First-principles data

Task: estimate the DFT-PBE result for AgMo [Pm-3m, cubic].
Answer: formation energy per atom 0.94 eV/atom

Task: estimate the DFT-PBEsol result for Ti7C2N5 [C2/m, monoclinic] (C2/m order with 48% unlike pairs).
Answer: cell volume per atom 9.5 Å3/atom

Task: estimate the DFT (LDA) result for AlIn2PAs2 [Cm, monoclinic] (+1.6% uniaxial strain along [010], other dimensions held).
Answer: electron effective mass 0.05 m_e

Q: What does DFT (r2SCAN) give for a sheet of InS (on the lattice of InSe)?
A: The ionization energy is 6.36 eV.

Task: estimate the HSE03 result for ZnSnN2 [P3m1].
Answer: calculated VBM–CBM gap 0.00 eV

Task: estimate the PBEsol+D3(BJ) result for ordered InSe0.5S0.5 [P-6m2, hexagonal] (+1.5% biaxial strain in the (0001) plane, other dimensions held).
Answer: calculated smallest direct gap 0.194 eV

Task: estimate the DFT-PBE result for LaPd3B [Pm-3m] (at 4 GPa).
Answer: lattice parameter along the a axis 4.372 Å, D_calc 9.316 g/cc and mean nearest-neighbour (NN) spacing 2.367 Å
Experimentally, LaPd3B (Pm-3m) at ambient pressure has a = 4.229 Å (diffraction).

Q: What does HSE06@PBE give for ordered In0.5Al1.5O3 [R3, rhombohedral] (-2% biaxial strain in the (0001) plane)?
A: The calculated VBM–CBM gap is 5.68 eV.

Q: What does PET-OMat-S (machine-learned potential) give for Bi7Pt4Sb [R3, rhombohedral] (-1.6% biaxial strain in the (0001) plane)?
A: The cell volume per atom is 25.9 Å3/atom.

Task: estimate the B3LYP+D3(BJ) result for GaScO3 [R32, rhombohedral] (+1.2% biaxial strain in the (0001) plane).
Answer: calculated smallest direct gap 5.497 eV

Task: estimate the LAK result for TiAlHf2C4 [Pmmm, orthorhombic] (+1% uniaxial strain along [100]).
Answer: DOS near E_F (about ±0.2 eV) 0.322 states/eV per atom

Q: What does LAK give for ordered Mg0.5Zn0.5O [Cm, monoclinic] (Cm order with 44% unlike pairs) (remark: doubtful: it includes the strain energy of another functional's geometry)?
A: The E_rel (reference: Cm ordering, 56% unlike pairs) is 1.279 meV/atom.

Task: estimate the PET-OMAD-S (machine-learned potential) result for In2GaAlS6 [R3] (R3 order with 50% unlike pairs).
Answer: cell volume per atom 19.7 Å3/atom

Task: estimate the DFT-PBEsol result for Zr2SnCaO6 [P4/mmm, tetragonal] (remark: doubtful).
Answer: reciprocal of the direction-averaged inverse hole effective mass 1.542 m_e

Task: estimate the DFT (LDA) result for hexagonal CdS.
Answer: cell volume per atom 23.8 Å3/atom
In experiments on it, the volume is 25.12 Å³/atom (diffraction).

Task: estimate the DFT-PBEsol result for MgSnSiGeN4 [Cm, monoclinic].
Answer: electron effective mass 0.58 m_e